DFT results

rutile SnO2 (space group P42/mnm)
functional: GGA-PBEsol
mean atomic volume: 12.2 A^3/atom
measured: volume 11.92 Å³/atom (diffraction)